DFT results

According to PET-OMAD-S+D3(BJ) (machine-learned potential), C2HgN2S2 in C2/m (P = 1 GPa) has a volume of 17.2 Å³/atom. As measured, C2HgN2S2 (C2/m) at ambient pressure has a volume of 20.12 Å³/atom (diffraction).
At the DFT (r2SCAN) level, Y2SeS2 in C2/m shows a volume of 26.9 Å³/atom.
At the optPBE-vdW level, Ir2B in P6_3/mmc shows a volume of 12.2 Å³/atom.
At the DFT (r2SCAN) level, antifluorite potassium telluride shows a volume of 45.7 Å³/atom. Measurements on it find a volume of 46.50 Å³/atom (diffraction).